We ran HISS on InAlTe2 (Cm) and found that its calculated smallest direct gap is 0.892 eV.

We ran r2SCAN on SrCdCu2As2 (P-3m1) (remark: without LO-TO splitting) and found that its top optical phonon is 192 cm⁻¹.

We ran HSE06+D3(BJ) on 1T-NbTe2 (P-3m1) and found that its volume is 23.9 Å³ per atom. In experiments on NbTe2 (C2/m), the volume is 26.20 Å³/atom (diffraction).

When LaEr2Al (P4/mmm) (cell parameters taken from LaEr2In) is calculated with r2SCAN, the mean Fermi velocity is 1.474 10⁵ m/s, the spin polarisation near the Fermi level is -58.52 % and the largest spin moment on one atom is 2.817 μB.

When TiWTaC3 (P3m1) is calculated with r2SCAN+rVV10, the volume is 10.5 Å³ per atom.

We ran WC on Zn3AsCl3 (Pm) and found that its energy of formation is -0.77 eV per atom.

We ran GFN1-xTB (tight binding) on TiSi3C4 (P3m1) and found that its bulk modulus is 189 GPa.

When CaZnO2 (R-3m) is calculated with vdW-DF3-opt1, the calculated band gap is 2.37 eV.